DFT results

[PBE] CsRbSn₂I₆ in P4/mmm, No. 123: mean atomic volume = 49.8 Å^3/atom
[r2SCAN] BaLaAlO4 in I4mm: theoretical bandgap energy = 3.16 eV
[SevenNet-l3i5 (machine-learned potential)] SrTl in Pm-3m: aggregate compressional wave velocity VP = 2.307 km/s, S-wave velocity of the polycrystalline material = 1.103 km/s, θD from elastic constants = 113.1 K
[PET-MAD-S 1.6 (machine-learned potential)] In₂PAs in I4̄2d, No. 122, +1.5% uniaxial strain along [001]: mean atomic volume = 27.1 Å^3/atom
[PET-OMat-S (machine-learned potential)] NbTaMo₂ in Fm3̄m, No. 225, on the lattice of NbWMo2 (remark: without LO-TO splitting): top zone-centre optical mode = 254 cm⁻¹
[PBEsol] Ba₂SnTiO₆ in Amm2, No. 38: theoretical direct gap Eg,dir = 2.576 eV
[PBE+U] LiMnO₂ in P2/c, No. 13, +4.5% shear strain between [001] and [010]: max. atomic spin moment ms = 3.688 μ_B; vs experimental value: unstrained LiMnO2 (Pmmn): ordered moment 3.69 μB (for Mn, 11 K, neutron powder diffraction)
[HSE06] BePO₃, 2D sheet: theoretical direct gap Eg,dir = 5.378 eV
[PBEsol] Co5NiSi3 in Amm2, on the lattice of Pt5NiSi3: net spin moment = 0.55 Bohr magnetons per atom
[PBEsol] CuRhAl₂ in P4/mmm, No. 123, at 12 GPa: theoretical bandgap energy = 0.00 eV
[LDA] CdAlS2Cl in P2/m: CBM effective mass = 0.24 m_0
[GLLB-SC] GeH in P3̄m1, No. 164, on the lattice of SiH: theoretical direct gap Eg,dir = 2.390 eV